First-principles data

Calculations on rock-salt AgCl (space group Fm-3m) (on the r2SCAN structure) with r2SCAN with independent particles and HSE06's gap, at 589 nm yield an optical refractive index of 2.13 and a birefringence magnitude of 0.000. Experimentally, it has a refractive index of 2 (infrared).

Calculations on Ca3ZrSi2O9 (space group P2_1/c, monoclinic) with r2SCAN0 (remark: of the electrons alone, at long wavelengths) yield an optical refractive index of 1.70 and a birefringence magnitude of 0.0243. In the lab, it shows a refractive index of 1.658 (baghdadite, at 589 nm, middle principal value).

With BLYP, we obtain for phenacite-type lithium molybdate (remark: of the electrons alone, at long wavelengths) an optical refractive index of 1.67 and a birefringence magnitude of 0.00701.

With DFT-PBE, we obtain for tetragonal KN3 (space group I4/mcm) (remark: of the electrons alone, at long wavelengths) an optical refractive index of 1.57 and a birefringence magnitude of 0.224. In experiments on it, the size of the birefringence is 0.14 (at 589 nm, approximate value).

Calculations on rock-salt KBr (space group Fm-3m) (on the r2SCAN+rVV10 structure) with r2SCAN+rVV10 with independent particles and G0W0's gap, at 589 nm yield an optical refractive index of 1.55 and a birefringence magnitude of 0.000. When KBr (Fm-3m) is measured, the refractive index is 1.54 (infrared window material).

With DFT (r2SCAN), we obtain for monoclinic double perovskite Sr2InNbO6 (cell and ions relaxed in r2SCAN+rVV10) (remark: of the electrons alone, at long wavelengths) an optical refractive index of 2.08 and a birefringence magnitude of 0.00941.

With DFT (r2SCAN), we obtain for Sr2Nb2O7 (strontium pyroniobate) (space group Cmc2_1, orthorhombic) (geometry optimized at the r²SCAN-D4 level) (remark: of the electrons alone, at long wavelengths) an optical refractive index of 2.09 and a birefringence magnitude of 0.128. When it is measured, the refractive index is 2.16 (at 589 nm, middle principal value).

With PBE0, we obtain for dolomite calcium magnesium carbonate (space group R-3, rhombohedral) (remark: of the electrons alone, at long wavelengths) an optical refractive index of 1.60 and a birefringence magnitude of 0.162. When CaMg(CO3)2 (R-3) is measured, the refractive index is 1.6 (dolomite, average index) and the size of the birefringence is 0.179 (dolomite, single crystal, at 589 nm, maximum birefringence).

With DFT (r2SCAN), we obtain for LiAl(PO4)(OH) (space group P-1) (on the r2SCAN+D4 structure) (remark: of the electrons alone, at long wavelengths) an optical refractive index of 1.63 and a birefringence magnitude of 0.0289. Measurements on LiAl(PO4)(OH) (P-1) find a refractive index of 1.613 (montebrasite, at 589 nm, least principal value).

With revPBE, we obtain for MgGa2S4 (magnesium thiogallate) (space group C2/c, monoclinic) (remark: of the electrons alone, at long wavelengths) an optical refractive index of 2.32 and a birefringence magnitude of 0.125.

With hybrid DFT (HSE06), we obtain for spinel CdCr2S4 (space group Fd-3m) (on the r2SCAN structure) (remark: on the structure from r²SCAN, of the electrons alone, at long wavelengths) an optical refractive index of 2.70 and a birefringence magnitude of 0.000. Experimentally, it has a refractive index of 3.57 (polycrystal, at 633 nm, hot-pressed).

With hybrid DFT (HSE06), we obtain for Be3Al2Si6O18 beryl (remark: of the electrons alone, at long wavelengths) an optical refractive index of 1.55 and a birefringence magnitude of 0.00297. In the lab, Be3Al2Si6O18 (P6/mcc) shows a refractive index of 1.598 (beryl, at 589 nm, single listed index) and a size of the birefringence of 0.006 (beryl, at 589 nm, uniaxial negative).

With DFT (LDA), we obtain for MgTe2O5 (space group Pbcn) (remark: of the electrons alone, at long wavelengths) an optical refractive index of 2.20 and a birefringence magnitude of 0.220.

With revPBE, we obtain for KTA (potassium titanyl arsenate) (remark: of the electrons alone, at long wavelengths) an optical refractive index of 1.90 and a birefringence magnitude of 0.0881. When it is measured, the size of the birefringence is 0.0863 (at 1064 nm).

Calculations on beta-silicon carbide with HSE06+D3 (remark: of the electrons alone, at long wavelengths) yield an optical refractive index of 2.51 and a birefringence magnitude of 0.000. In the lab, it shows a refractive index of 2.7 (3C, at 500 nm). In the lab, SiC (α (4H or 6H)) shows a size of the birefringence of 0.043 (single crystal, at 589 nm).

Calculations on Sr2CuO2Br2 (space group I4/mmm) (on the r2SCAN+U+rVV10 structure) with r2SCAN+U+rVV10 with independent particles and r2SCAN+U+rVV10's gap (remark: at long wavelengths) yield an optical refractive index of 2.15 and a birefringence magnitude of 0.220.

Calculations on LiBa4Ta3O12 (space group P6_3mc, hexagonal) with PBE+D3 (remark: of the electrons alone, at long wavelengths) yield an optical refractive index of 2.16 and a birefringence magnitude of 0.0666.

With r2SCAN0, we obtain for chalcopyrite cadmium silicon arsenide (remark: of the electrons alone, at long wavelengths) an optical refractive index of 3.10 and a birefringence magnitude of 0.0247.

Calculations on olivine lithium manganese phosphate (cell and ions relaxed in r2SCAN+rVV10) with hybrid DFT (HSE06) (remark: on the structure from r²SCAN+rVV10, of the electrons alone, at long wavelengths) yield an optical refractive index of 1.68 and a birefringence magnitude of 0.0146. In experiments on LiMnPO4 (Pnma), the refractive index is 1.682 (lithiophilite, olivine type, at 589 nm, greatest principal value, natural mineral) and the size of the birefringence is 0.014 (lithiophilite, at 589 nm, approximate maximum birefringence).

With DFT (LDA), we obtain for bixbyite indium(III) oxide (remark: of the electrons alone, at long wavelengths) an optical refractive index of 2.19 and a birefringence magnitude of 0.000. In experiments on In2O3 (Ia-3), the refractive index is 2.093 (at 589.3 nm, minimum-deviation prism).

Calculations on anglesite (lead(II) sulfate) with DFT-PBE (remark: of the electrons alone, at long wavelengths) yield an optical refractive index of 1.90 and a birefringence magnitude of 0.0304. As measured, it has a refractive index of 1.8823 (anglesite, at 589 nm, single value) and a size of the birefringence of 0.017 (anglesite, at 589 nm, gamma minus alpha).

With DFT-PBEsol, we obtain for chalcopyrite CdGeP2 (space group I-42d) (remark: of the electrons alone, at long wavelengths) an optical refractive index of 3.59 and a birefringence magnitude of 0.0504. Experimentally, it has a refractive index of 3.15 (chalcopyrite, at 10600 nm) and a size of the birefringence of 0.0135 (at 2100 nm, optically positive, prism).

Calculations on inverse spinel magnesium ferrite (space group Imma, orthorhombic) with B3LYP (remark: of the electrons alone, at long wavelengths) yield an optical refractive index of 2.25 and a birefringence magnitude of 0.0882. Experimentally, MgFe2O4 (spinel, Fd-3m) has a refractive index of 2.34 (at 589 nm).

With r2SCAN with independent particles and HSE06's gap, at 589 nm, we obtain for zinc-blende AlP (space group F-43m) (on the r2SCAN structure) an optical refractive index of 2.90 and a birefringence magnitude of 0.000. Experiment gives AlP (F-43m) a refractive index of 3.03 (near the band gap wavelength).